Calculated properties

1. Fe2Pt3Pd3 (P4mm): EAM (force field) c44 95.68 GPa, Poisson's ratio νH in the Hill approximation 0.361, longitudinal wave speed cL in a polycrystal 4.622 km s⁻¹, isotropic aggregate VS 2.153 km s⁻¹, elastic Debye temperature θD 300.3 K
2. rhombohedral Ge7Si3 (No. 160), +1.6% equibiaxial strain in (10-10): PBE strain energy per atom 5.635 meV atom⁻¹, direction-averaged in-plane stress σip (positive for tension) 2.408 GPa
3. thortveitite-type manganous pyrophosphate: LDA calculated band gap 1.15 eV
4. trigonal Al2Cu (No. 164): PBE cell volume per atom 14.8 Å³/atom [experimental value: Al2Cu (I4/mcm): volume 14.96 Å³/atom (diffraction)]
5. orthorhombic titanium orthosilicate (No. 65), uniaxially strained by +2% along [001]: GW (G₀W₀@PBE) calculated band gap 2.68 eV
6. cubic potassium hexabromotellurate (No. 225), 2 GPa: MACE-MPA-0 (machine-learned potential) cell volume per atom 32.7 Å³/atom [experimental value: K2TeBr6 (P21/c) at ambient pressure: volume 33.61 Å³/atom (diffraction)]
7. monoclinic Cs4LiAgV2O8 (No. 8): PBE calculated smallest direct gap 3.208 eV
8. vanadium ditelluride, two-dimensional (2D) nanosheet: LDA magnetic moment 0.08 μB/atom
9. SnBiSbTe4, two-dimensional (2D) nanosheet, biaxial in-plane strain ε = +3%: r2SCAN calculated band gap 0.66 eV
10. K2Te3 (Pnma): HSE06@PBE calculated band gap 1.36 eV
11. In3As2Sb (I-4m2): B3LYP calculated band gap 0.46 eV
12. orthorhombic Ca2MgZnN2I2 (No. 35): PBEsol+D3 cell volume per atom 23.7 Å³/atom